We ran DFT-r2SCAN on cubic Cu4Cd3GeBi4 [P-43m, No. 215] and found that its volume is 22 Å³/atom.
When AgCNS [C2/c] (-3% uniaxial strain along [100]) is calculated with DFT-r2SCAN, the volume is 18 Å³/atom. In the lab, unstrained AgCNS (C2/c) shows a volume of 17.71 Å³/atom (diffraction).
We ran PET-OMat-S (machine-learned potential) on tetragonal Al2Ir2FeMnSc2 [P-4m2, No. 115] and found that its volume is 15 Å³/atom.
When tetragonal CoRh7 [I4/mmm, No. 139] is calculated with WC, the net moment is 0.0 μB/atom.
When tetragonal lead(II,IV) oxide is calculated with DFT-HSE06, the calculated smallest direct gap is 2.150 eV.
We ran DFT-HSE06 on a free-standing 2D crystal of Zr2S3Se and found that its mean distance to the nearest neighbour is 2.579 Å, its height between the outermost atoms is 3.304 Å, its lattice constant a is 3.703 Å, its lattice constant b is 12.82 Å and its mean distance from the Zr site to its 6 nearest neighbours is 2.593 Å.
We ran HISS on triclinic C4H5N3O5 [P-1, No. 2] (at 1 GPa) and found that its mean electron mass is 3.73 m_e.
When monoclinic Ir3Fe2 [C2/m, No. 12] (spins up-up-down) is calculated with HSEsol (remark: doubtful), the energy relative to the parallel start is 30.14 meV per Fe atom.
We ran SCC-DFTB+LJ (tight binding) on chrysene (C18H12) (at 2 GPa) (remark: doubtful) and found that its mean electron mass is 4.73 m_e.
When M-niobium(V) oxide (+2% uniaxial strain along [110]) is calculated with r2SCAN+SOC, the mean electron mass is 0.60 m_e. As measured, unstrained Nb2O5 (phase not stated) has an electron mass of 3 m_e (density-of-states).
We ran optB88-vdW on monoclinic TaZrHfTe6 [Cm, No. 8] and found that its density of states within about 0.2 eV of the Fermi level is 0.474 states/eV per atom.
When C22H14N2O2S [C2/c] (+0.8% biaxial strain in the (100) plane) is calculated with r2SCAN+D3(BJ), the longest distance from O to its first shell of neighbours is 1.434 Å and the strain normal to the (100) plane is -0.308 %.